{"compound": "tetragonal MnAuNbS4", "space_group": "#129", "method": "r²SCAN+rVV10", "magnetization M [μB/atom]": 0.02}
{"compound": "monoclinic Ca4Ga5As", "space_group": "#8", "method": "r2SCAN", "magnetization M [μB/atom]": 0.03}
{"compound": "trigonal arsenic (As)", "space_group": "#164", "method": "r²SCAN+rVV10", "magnetization M [μB/atom]": 0.00}
{"compound": "orthorhombic CrAgGe2", "space_group": "#57", "method": "r2SCAN", "remark": "the magnetic order is undecided", "magnetization M [μB/atom]": 0.00}
{"compound": "trigonal Ge2O3(TeO3)", "space_group": "#157", "method": "r2SCAN", "magnetization M [μB/atom]": 0.00}
{"compound": "Sc3Ge", "space_group": "I-4", "method": "r2SCAN", "magnetization M [μB/atom]": 0.66}
{"compound": "orthorhombic Mn2CoGa", "space_group": "#44", "method": "r2SCAN", "magnetization M [μB/atom]": 0.00, "observed": "Mn2CoGa (F-43m): saturation moment per atom 0.525 μB (5 K, magnetometry)"}
{"compound": "tetragonal davemaoite (monocalcium silicate)", "method": "r2SCAN", "magnetization M [μB/atom]": 0.00}